Q: What does GFN1-xTB (tight binding) give for TiO₂ (titanium dioxide) in #180 (+2% (101̄0) biaxial strain)?
A: The mean atomic volume is 17 Å³ per atom.
As measured, unstrained TiO2 (P42/mnm) has a volume of 10.41 Å³/atom (diffraction).

Q: What does PET-OMAD-S (machine-learned potential) give for PtSi in P63/mmc?
A: The elastic-constant Debye temperature T_D is 292.0 K.

Q: What does AM05 give for MnFePd₆ in #225 (using the MnFeNi₆ cell parameters)?
A: The DOS within ~0.2 eV of E_F is 0.771 states/eV per atom, the spin polarization ratio near the Fermi energy is -1.09 % and the largest local spin magnetic moment μ_spin is 3.287 μ_B.

Q: What does GFN1-xTB (tight binding) give for a sheet of MoSe₂ (molybdenum diselenide) (-1.2% in-plane uniaxial strain perpendicular to the shortest lattice vector)?
A: The strain energy per atom is 1.113 meV per atom and the 2D uniaxial stress σ (positive in tension) is -0.924 N/m.

Q: What does PBE+D3(BJ) give for 1T-HfSe2 in P-3m1?
A: The mass density is 7.696 g/cm3, the average nearest-neighbour interatomic distance is 2.666 Å, the a is 3.713 Å, the lattice parameter c is 6.081 Å and the avg. NN distance at the Hf site (6 neighbors) is 2.666 Å.
In experiments on it, the density is 7.46 g/cm³ and a = 3.741 Å (CdI2 type).

Q: What does AM05 give for Rb3CrBr6 in I4/mmm (at 8 GPa)?
A: The largest local spin magnetic moment μ_spin is 2.686 μ_B.

Q: What does PET-OMAD-S+D3(BJ) (machine-learned potential) give for HgIn₂S₄ (mercury indium sulfide) in #111?
A: The minimum optical phonon frequency ω_min at the Γ point (imaginary modes negative) is 44.74 cm⁻¹.

Task: estimate the DFT (PBE) result for Ga3ScO6 in Cm (remark: doubtful: it includes the strain energy of another functional's geometry).
Answer: heat of formation -2.1 eV/atom

Q: What does HSE06@PBE give for KLiBi₂O₆ in #146?
A: The calculated minimum direct band gap is 0.970 eV.

Task: estimate the DFT (PBE) result for W₂MoN₃ in #155 (R32 configuration, 58% heteroatomic pairs).
Answer: DOS within ~0.4 eV of E_F 0.528 states/eV per atom

Task: estimate the PBE+U result for AgPdCrF₆ in #163.
Answer: net magnetic moment μ 0.1 μB per atom

Task: estimate the MS2 result for HfSiO₄ (hafnium silicate) in #216.
Answer: calculated electronic band gap 5.2 eV
In experiments on HfSiO4 (amorphous), the band gap is 6.0 eV.

Task: estimate the Stillinger-Weber (force field) result for Cd₃ZnS₄ in #156 (+1.2% (0001) biaxial strain).
Answer: strain energy per atom 3.063 meV per atom and average in-plane stress (σ_xx + σ_yy)/2 (tensile > 0) 1.720 GPa

Task: estimate the PBE+D3(BJ) result for W₄Se₅Te₃ in #8 (+2.4% (100) biaxial strain).
Answer: calculated minimum direct band gap 0.957 eV

Task: estimate the DFT (PBEsol) result for CoPd in P3m1.
Answer: DOS within ~0.2 eV of E_F 0.933 states/eV per atom, spin polarization ratio near the Fermi energy -66.95 % and largest local spin magnetic moment μ_spin 1.938 μ_B
In the lab, CoPd (phase not stated) shows an ordered moment of 1.97 μB (for Co, neutron diffraction).

Task: estimate the DFT (PBE) result for BaCa₃ in #225 (using the BaSr₃ cell parameters).
Answer: bulk modulus B 13 GPa

Task: estimate the DFT (PBEsol) result for InAl4P5 in R3m (remark: without LO-TO splitting).
Answer: ω_max(Γ) 465 cm⁻¹

Task: estimate the GFN1-xTB (tight binding) result for GeSi₂ in #8 (uniaxial strain ∥ [001]: +1.5%).
Answer: strain energy per atom 1.395 meV per atom and uniaxial stress (+ tensile, − compressive) 1.329 GPa

Q: What does HSEsol give for SnGe₁₅ in #156?
A: The calculated electronic band gap is 0.0 eV.

Task: estimate the HSE06 hybrid DFT result for InGa₃As₄ in #215.
Answer: calculated electronic band gap 0.8 eV
Experiment gives In0.25Ga0.75As (alloy, F-43m) a band gap of 1.18 eV (film, strained on GaAs, optical measurement).

Q: What does PBE+U give for Sr5V2BiO10 in Cm?
A: The net magnetic moment μ is 0.2 μB per atom.

Task: estimate the PW91 result for Sr₂TiSnO₆ in #25 (external pressure of 5 GPa).
Answer: CBM effective mass 0.84 m₀

Task: estimate the DFT (PBEsol) result for Ta₃Al₂C₃Si₂ in #160.
Answer: mean atomic volume 13 Å³ per atom

Q: What does MACE-MPA-0 (machine-learned potential) give for D022 NbGa₃ (external pressure of 15 GPa) (remark: without LO-TO splitting)?
A: The ω_max(Γ) is 296 cm⁻¹.

Q: What does r2SCAN meta-GGA give for 10H-zinc sulphide in #186 (uniaxial strain ∥ [112̄0]: -1%)?
A: The mean atomic volume is 19 Å³ per atom.
When unstrained ZnS (10-layer polytype, P63mc) is measured, the volume is 19.76 Å³/atom (diffraction).

Task: estimate the SevenNet-l3i5 (machine-learned potential) result for PdFeGaAl in #99.
Answer: minimum optical phonon frequency ω_min at the Γ point (imaginary modes negative) 104.1 cm⁻¹

Q: What does r2SCAN meta-GGA give for LaYO₃ (lanthanum yttrium oxide) in #156 (remark: doubtful: it includes the strain energy of another functional's geometry)?
A: The heat of formation is -3.7 eV/atom.

Q: What does vdW-DF give for TaTiSe₄ in #164?
A: The DOS within ~0.4 eV of E_F is 0.536 states/eV per atom.

Q: What does DFT (PBEsol) give for MnFeCoNi₅ in #25 (+2.4% (001) biaxial strain)?
A: The net magnetic moment μ is 1.3 μB per atom.

Task: estimate the r2SCAN meta-GGA result for Li2O in Fm-3m (+1.2% biaxial strain in the (110) plane).
Answer: mean atomic volume 8 Å³ per atom
In experiments on unstrained Li2O (Fm-3m), the volume is 8.22 Å³/atom (diffraction).

Task: estimate the DFT (PBEsol) result for a sheet of MoS2 (+0.8% biaxial strain in its plane).
Answer: strain energy per atom 1.683 meV per atom and average in-plane stress (tensile positive) 1.346 N/m

Q: What does DFT (PBE) give for TiSi (titanium monosilicide) in #65?
A: The mean atomic volume is 15 Å³ per atom.